crystal, space group, case, measured, theory, remark, result
monoclinic calcium titanium manganese oxide (Ca2Ti2MnO8), C2/m, "+2% biaxial strain in the (001) plane, other dimensions held", -, r2SCANh, -, largest spin moment on one atom 2.594 μB
monoclinic niobium tantalum vanadium oxide (NbTaV2O8), Pm, +1% biaxial strain in the (001) plane, -, DFT (PBE), -, volume 11.4 Å³/atom
trigonal cadmium mercury zinc selenide (CdHgZnSe3), P3m1, -, -, r2SCAN meta-GGA, -, lowest optical phonon at the zone centre (negative if imaginary) 23.23 cm⁻¹
cubic intermetallic NaHg2, Fd-3m, -, -, DFT (PBE), -, density of states within about 0.2 eV of the Fermi level 0.357 states/eV per atom
orthorhombic hafnium zirconium titanium nitride (HfZr3Ti2N6), Amm2, -1.5% biaxial strain in the (001) plane, -, r2SCAN meta-GGA, -, volume 11.0 Å³/atom
beta′-AgZn, Pm-3m, -, -, PET-OMAD-S (machine-learned potential), -, bulk modulus 107 GPa
monoclinic mercury cadmium telluride (Hg2CdTe3), C2, -1.2% biaxial strain in the (001) plane, -, DFT (PBE), -, volume 33.2 Å³/atom
orthorhombic barium palladium sulfide (BaPdS2), Imma, -, -, DFT (PBE), doubtful: it includes the strain energy of another functional's geometry, formation energy -1.12 eV/atom
NaFeSn2O6, C2/c, -, -, r2SCAN meta-GGA, not the ground state, lattice constant a 11.52 Å; lattice constant b 8.980 Å; lattice constant c 5.778 Å; density 4.946 g/cm³; mean distance to the nearest neighbour 2.019 Å; β of the conventional cell 112.1 °
vacancy-ordered double perovskite cesium hexachlorostannate, -, "-3% biaxial strain in the (001) plane, other dimensions held", unstrained Cs2SnCl6 (Fm-3m): optical gap = 4.66 eV (diffuse reflectance), HSE06@PBE, -, calculated band gap 3.80 eV
CaSi2, Fm-3m, -, "CaSi2 (C12, R-3m): formation enthalpy = -151 kJ/mol, or -0.522 eV/atom (298 K)", DFT-LDA, -, formation energy 0.38 eV/atom
tetragonal intermetallic CuPt, P4/mmm, at 1.5 GPa, -, DFT (PBE), -, mean Fermi velocity 4.141 10⁵ m/s
wurtzite gallium arsenide, -, -, -, SevenNet-l3i5 (machine-learned potential), -, lowest optical phonon at the zone centre (negative if imaginary) 63.81 cm⁻¹
AlSc2GaN4, C2/m, -, -, PET-OMAD-S (machine-learned potential), -, shear modulus (Hill average) 126.0 GPa; Young's modulus (Hill average) 318.6 GPa; Poisson's ratio (Hill average) 0.265; longitudinal speed of sound in a polycrystal 8.841 km/s; transverse speed of sound in a polycrystal 5.002 km/s; elastic Debye temperature 768.6 K
HfTiSi2, Cmmm, -, -, DFT (PBE), -, density of states within about 0.2 eV of the Fermi level 0.492 states/eV per atom; mean Fermi velocity 4.056 10⁵ m/s
CrVO4-type PVO4, Cmcm, -, "ordered moment = 0.8 μB (for V, 2 K, neutron powder diffraction)", r2SCAN+D3(BJ)-ATM, not the ground state, largest spin moment on one atom 1.524 μB
Mg3PAs, Cmme, -, -, DFT (PBEsol), -, hole mass (harmonic mean over directions) 0.469 m_e
rhombohedral tungsten molybdenum sulfide (WMoS4), R3m, -2.4% biaxial strain in the (0001) plane, -, GFN1-xTB (tight binding), doubtful: it relaxed to a cell whose proportions differ from the given one's by over 8%, volume 16.5 Å³/atom
trigonal Pb2SeTe, P3m1, on the lattice of Hg2SeTe, -, DFT (PBE), -, lowest optical phonon at the zone centre (negative if imaginary) 28.76 cm⁻¹
rhombohedral thallium antimony telluride, R-3m, -, -, DFT (PBE), -, bulk modulus 30 GPa
Pd2TeSeS2, -, "two-dimensional structure, +1% biaxial strain in its plane", -, r2SCAN meta-GGA, doubtful, electron affinity 4.25 eV
orthorhombic zirconium niobium nitride (ZrNb5N6), Cmmm, at 6 GPa, -, optB88-vdW, -, calculated band gap 0.00 eV
wurtzite aluminum nitride, P63mc, -, volume = 10.43 Å³/atom (diffraction), MEAM (force field), -, volume 10.4 Å³/atom
monoclinic indium copper oxide (InCu7O4), P2/m, -, -, DFT (PBE), -, volume 14.7 Å³/atom
monoclinic ZrGeSi2O8, C2/m, "+2.4% biaxial strain in the (001) plane, other dimensions held", -, GW (G0W0@PBE), -, calculated band gap 4.62 eV
rhombohedral GaBAsSb, R3m, -, -, DFT (PBE), -, transverse speed of sound in a polycrystal 3.179 km/s; elastic Debye temperature 378.4 K
Hg3Zn5S8, Pm, +1% uniaxial strain along [010], -, Stillinger-Weber (force field), -, "energy relative to the unstrained cell 0.588 meV/atom; uniaxial stress, positive in tension 0.880 GPa"
rock-salt hafnium nitride, Fm-3m, "+2.25% biaxial strain in the (001) plane, other dimensions held", -, revPBE, -, density of states within about 0.2 eV of the Fermi level 0.329 states/eV per atom; mean Fermi velocity 10.11 10⁵ m/s
HfSi3O8, P-4m2, -, -, SevenNet-0 (machine-learned potential), -, volume 20.1 Å³/atom
trigonal intermetallic Co3Al, P-3m1, -3% uniaxial strain along [11-20], -, DFT (PBEsol), -, magnetic moment 0.00 μB/atom
rhombohedral Na2BiSbO6, R3, -1% biaxial strain in the (0001) plane, -, DFT (PBE), -, electron effective mass 0.43 m_e
Ge4SSeTe2, Pm, at 3 GPa, -, rev-vdW-DF2, -, lattice constant b 3.950 Å; density 5.860 g/cm³; mean distance to the nearest neighbour 2.608 Å; shortest distance from Te to its first shell of neighbours 2.741 Å; change in volume -8.664 %